First-principles data

Crystal & Symmetry & System & Method & Result & experiment \\
\hline
CoNiSi$_2$V$_2$ & P$\bar{6}$m2, No. 187 & 1 + 1 superlattice & r2SCAN & ρ$_{calc}$ 6.524 g cm⁻³; average nearest-neighbor distance 2.379 Å; a-axis length 3.976 Å; unit cell dimension c 5.124 Å; mean separation ⟨d⟩ between nickel and its 3 closest neighbors 2.296 Å; mean separation ⟨d⟩ between cobalt and its 3 closest neighbors 2.296 Å & - \\
potassium tantalate & Pm$\bar{3}$m, No. 221 & - & HSE06 & ρ$_{calc}$ 7.027 g cm⁻³; average nearest-neighbor distance 2.158 Å; a-axis length 3.986 Å; mean separation ⟨d⟩ between tantalum and its 6 closest neighbors 1.993 Å & density 7.013 g/cm³ (perovskite type, X-ray cell volume), a = 3.989 Å (perovskite, cubic, 298 K) \\
A15 trivanadium silicide & Pm$\bar{3}$n, No. 223 & - & r2SCAN & ρ$_{calc}$ 5.870 g cm⁻³; average nearest-neighbor distance 2.408 Å; a-axis length 4.678 Å; mean separation ⟨d⟩ between vanadium and its 14 closest neighbors 2.718 Å & density 5.67 g/cm³ (A15, fast-neutron irradiated, hydrostatic weighing), a = 4.719 Å (cubic, single crystal, 80 K, undeformed, 24.6 at% Si, Kossel X-ray diffraction) \\
AuLiPd & Imma, No. 74 & 1 + 1 superlattice & r2SCAN & ρ$_{calc}$ 9.606 g cm⁻³; average nearest-neighbor distance 2.782 Å; a-axis length 5.271 Å; unit cell dimension b 5.422 Å; unit cell dimension c 7.508 Å; mean separation ⟨d⟩ between palladium and its 6 closest neighbors 2.655 Å & - \\
LaLuO$_8$V$_2$ & P2/c, No. 13 & 2 + 2 superlattice & r2SCAN & ρ$_{calc}$ 5.377 g cm⁻³; average nearest-neighbor distance 1.816 Å; a-axis length 5.981 Å; unit cell dimension b 10.34 Å; unit cell dimension c 6.011 Å; angle between the a and c axes of the conventional cell 115.4 degrees & - \\
Cr$_4$NbV & F$\bar{4}$3m, No. 216 & 1 + 1 superlattice & r2SCAN & ρ$_{calc}$ 7.499 g cm⁻³; average nearest-neighbor distance 2.532 Å; a-axis length 6.780 Å; mean separation ⟨d⟩ between niobium and its 16 closest neighbors 2.842 Å; mean separation ⟨d⟩ between vanadium and its 16 closest neighbors 2.842 Å & - \\
AlAu$_4$GaMg$_2$ & P$\bar{3}$m1, No. 164 & 1 + 1 superlattice & r2SCAN & ρ$_{calc}$ 10.80 g cm⁻³; average nearest-neighbor distance 2.698 Å; a-axis length 4.371 Å; unit cell dimension c 8.669 Å; mean separation ⟨d⟩ between gallium and its 6 closest neighbors 2.646 Å; mean separation ⟨d⟩ between aluminum and its 6 closest neighbors 2.632 Å & - \\
CuFeNb$_4$ & P4/nbm, No. 125 & 1 + 1 superlattice & r2SCAN & ρ$_{calc}$ 8.636 g cm⁻³; average nearest-neighbor distance 2.577 Å; a-axis length 6.159 Å; unit cell dimension c 4.977 Å; mean separation ⟨d⟩ between iron and its 10 closest neighbors 2.595 Å; mean separation ⟨d⟩ between copper and its 10 closest neighbors 2.611 Å & - \\
Cd$_2$Pb$_4$S$_3$Se$_3$ & Pmmn, No. 59 & 2 + 2 superlattice & HSE06 & ρ$_{calc}$ 7.405 g cm⁻³; average nearest-neighbor distance 2.825 Å; a-axis length 6.023 Å; unit cell dimension b 12.49 Å; unit cell dimension c 8.267 Å; mean separation ⟨d⟩ between sulfur and its 6 closest neighbors 2.931 Å & - \\
BaCoMg$_2$ & Cmcm, No. 63 & - & PBEsol & ρ$_{calc}$ 4.174 g cm⁻³; average nearest-neighbor distance 2.791 Å; a-axis length 4.327 Å; unit cell dimension b 11.09 Å; unit cell dimension c 8.121 Å; mean separation ⟨d⟩ between cobalt and its 6 closest neighbors 2.728 Å & - \\
AuIn2 & P63/mmc & - & r2SCAN & ρ$_{calc}$ 10.10 g cm⁻³; average nearest-neighbor distance 2.837 Å; a-axis length 3.569 Å; unit cell dimension c 12.72 Å; mean separation ⟨d⟩ between gold and its 6 closest neighbors 2.837 Å & AuIn2 (Fm-3m): density 10.3 g/cm³ \\
Cu$_3$HfTi & P4mm, No. 99 & 1 + 1 superlattice & PBEsol & ρ$_{calc}$ 9.620 g cm⁻³; average nearest-neighbor distance 2.602 Å; a-axis length 3.180 Å; unit cell dimension c 14.24 Å; mean separation ⟨d⟩ between titanium and its 10 closest neighbors 2.704 Å; mean separation ⟨d⟩ between hafnium and its 10 closest neighbors 2.791 Å & - \\
zircon-type scandium phosphate & I4$_1$/amd, No. 141 & - & HSE06 & ρ$_{calc}$ 3.690 g cm⁻³; average nearest-neighbor distance 1.637 Å; a-axis length 6.599 Å; unit cell dimension c 5.783 Å; mean separation ⟨d⟩ between phosphorus and its 4 closest neighbors 1.531 Å & density 3.7 g/cm³ (tetragonal), a = 6.574, c = 5.791 Å (diffraction) \\
Ag2B & P63/mmc & - & r2SCAN & ρ$_{calc}$ 8.822 g cm⁻³; average nearest-neighbor distance 2.291 Å; a-axis length 3.053 Å; unit cell dimension c 10.56 Å; mean separation ⟨d⟩ between silver and its 3 closest neighbors 2.291 Å & - \\
FeIrRh$_6$ & P$\bar{6}$m2, No. 187 & 1 + 1 superlattice & PBEsol & ρ$_{calc}$ 13.38 g cm⁻³; average nearest-neighbor distance 2.650 Å; a-axis length 5.367 Å; unit cell dimension c 4.305 Å; mean separation ⟨d⟩ between iridium and its 12 closest neighbors 2.666 Å; mean separation ⟨d⟩ between iron and its 12 closest neighbors 2.667 Å & - \\
BPt$_2$ & P4/mmm, No. 123 & - & r2SCAN & ρ$_{calc}$ 17.14 g cm⁻³; average nearest-neighbor distance 2.328 Å; a-axis length 3.799 Å; unit cell dimension c 2.692 Å; mean separation ⟨d⟩ between platinum and its 15 closest neighbors 2.963 Å & - \\
AgCu$_2$Pt & P2/m, No. 10 & 1 + 1 superlattice & r2SCAN & ρ$_{calc}$ 12.67 g cm⁻³; average nearest-neighbor distance 2.652 Å; a-axis length 4.514 Å; unit cell dimension b 2.786 Å; unit cell dimension c 4.782 Å; angle between the a and c axes of the conventional cell 110.4 degrees & - \\
As$_2$Nb$_2$SiSn & P2$_1$/m, No. 11 & 2 + 2 superlattice & r2SCAN & ρ$_{calc}$ 7.430 g cm⁻³; average nearest-neighbor distance 2.645 Å; a-axis length 7.352 Å; unit cell dimension b 3.648 Å; unit cell dimension c 8.040 Å; angle between the a and c axes of the conventional cell 90.59 degrees & - \\
Ag$_2$Cd$_2$CsRbSe$_4$ & P$\bar{4}$m2, No. 115 & 2 + 2 superlattice & HSE06 & ρ$_{calc}$ 5.583 g cm⁻³; average nearest-neighbor distance 2.946 Å; a-axis length 4.419 Å; unit cell dimension c 29.70 Å; mean separation ⟨d⟩ between cesium and its 8 closest neighbors 3.795 Å; mean separation ⟨d⟩ between rubidium and its 8 closest neighbors 3.717 Å & - \\
BaAg2As2 & I4/mmm & - & r2SCAN & ρ$_{calc}$ 7.100 g cm⁻³; average nearest-neighbor distance 2.835 Å; a-axis length 4.571 Å; unit cell dimension c 11.26 Å; mean separation ⟨d⟩ between arsenic and its 5 closest neighbors 2.713 Å & a = 4.603, c = 10.867 Å (295 K, diffraction) \\
BaNi$_6$Sr & R$\bar{3}$m, No. 166 & 1 + 1 superlattice & PBEsol & ρ$_{calc}$ 6.616 g cm⁻³; average nearest-neighbor distance 2.464 Å; a-axis length 4.040 Å; unit cell dimension c 30.73 Å; mean separation ⟨d⟩ between barium and its 2 closest neighbors 2.853 Å; mean separation ⟨d⟩ between strontium and its 2 closest neighbors 2.785 Å & - \\
LiTaFeSn & F-43m & - & r2SCAN & ρ$_{calc}$ 10.56 g cm⁻³; average nearest-neighbor distance 2.645 Å; a-axis length 6.108 Å; mean separation ⟨d⟩ between tantalum and its 8 closest neighbors 2.645 Å & - \\
Fe2Pd4CuAg & P4/mmm & 2 + 2 superlattice & PBEsol & ρ$_{calc}$ 10.70 g cm⁻³; average nearest-neighbor distance 2.621 Å; a-axis length 2.751 Å; unit cell dimension c 29.07 Å; mean separation ⟨d⟩ between copper and its 12 closest neighbors 2.661 Å; mean separation ⟨d⟩ between silver and its 12 closest neighbors 2.808 Å & - \\
Co$_2$MoPt$_4$W & C2/m, No. 12 & 2 + 2 superlattice & PBEsol & ρ$_{calc}$ 17.70 g cm⁻³; average nearest-neighbor distance 2.628 Å; a-axis length 9.457 Å; unit cell dimension b 5.337 Å; unit cell dimension c 8.760 Å; angle between the a and c axes of the conventional cell 90.01 degrees & - \\